First-principles data

* GaNiO3 [No. 194], +0.5% biaxial strain parallel to (11-20): GGA-PBEsol strain normal to the (11-20) plane -0.587 %
* FeSi-type AlPd, +2% biaxial strain parallel to (001): PET-MAD-S 1.6 (machine-learned potential) volume 14.8 Å³/atom
* Sc2ZrPdPt2 [C2/c], +2% biaxial strain in the (001) plane: r²SCAN lattice constant a 5.646 Å, lattice constant b 15.41 Å, lattice constant c 5.456 Å, density 9.772 g/cm³, mean distance to the nearest neighbour 2.756 Å, shortest distance from Zr to its first shell of neighbours 2.728 Å
* Al4Co5Si [No. 123]: GGA-PBEsol transverse speed of sound in a polycrystal 4.044 km/s, elastic Debye temperature 601.4 K
* CdPb6Te7 [No. 139]: GGA-PBEsol volume 32.6 Å³/atom
* ordered Mg0.25Cd0.75 [No. 221]: r²SCAN density of states within about 0.2 eV of the Fermi level 0.353 states/eV per atom, mean Fermi velocity 12.81 10⁵ m/s
* PdSiTa [No. 189]: GGA-PBEsol bulk modulus 222 GPa
* NaRbS2Zn [No. 156]: HSE formation energy -0.95 eV/atom
* Mg2Al2S3Te2 [P-3m1]: DFT-LDA hole mass (harmonic mean over directions) 0.418 m_e
* IrPt10Rh [No. 139], +3% equibiaxial strain in (001), other strain components zero: r²SCAN lowest optical phonon at the zone centre (negative if imaginary) 41.44 cm⁻¹
* S2Te2TiW [No. 187]: r2SCAN+rVV10 (remark: without LO-TO splitting) highest zone-center phonon 366 cm-1
* BeCd2S4Zn [No. 160]: GGA-PBEsol elastic Debye temperature 287.0 K
* MgCd2SeSTe [Cm], +2% biaxial strain in the (001) plane: r²SCAN theoretical band gap 1.56 eV
* Y2PtAg [Fm-3m]: LAK formation energy -0.79 eV/atom
* MoV4 [No. 166], at 4 GPa: PET-OMAD-S (machine-learned potential) lowest optical phonon at the zone centre (negative if imaginary) 178.7 cm⁻¹
* MgSc2Se4 [No. 160]: GGA-PBEsol elastic Debye temperature 206.5 K
* BrCs2F5KMo [No. 107], -1.5% biaxial strain parallel to (001): GGA-PBEsol magnetic moment 0.30 μB/atom
* hcp titanium: DFT-LDA volume 16.1 Å³/atom [experimental value: volume = 17.66 Å³/atom (diffraction)]
* AlB2-type HfB2 [P6/mmm], +3% uniaxial strain along [11-20], other dimensions held: rev-vdW-DF2 density of states within about 0.2 eV of the Fermi level 0.099 states/eV per atom, energy relative to the unstrained cell 15.76 meV/atom, uniaxial stress, positive in tension 16.40 GPa
* Nb4CN3 [Pmm2]: GGA-PBEsol density of states within about 0.2 eV of the Fermi level 0.385 states/eV per atom, shear modulus (Hill average) 201.2 GPa, Young's modulus (Hill average) 500.1 GPa, Poisson's ratio (Hill average) 0.243, longitudinal speed of sound in a polycrystal 8.505 km/s, transverse speed of sound in a polycrystal 4.955 km/s
* Au2CNV4 [No. 164]: r2SCAN+SOC density of states within about 0.2 eV of the Fermi level 0.606 states/eV per atom
* HgW3 [No. 223]: HISS theoretical band gap 0.00 eV
* Nb2Pd [No. 140], -2.4% biaxial strain parallel to (001): WC volume 16.7 Å³/atom
* ZrWS3Te [P3m1]: rVV10 bulk modulus 40 GPa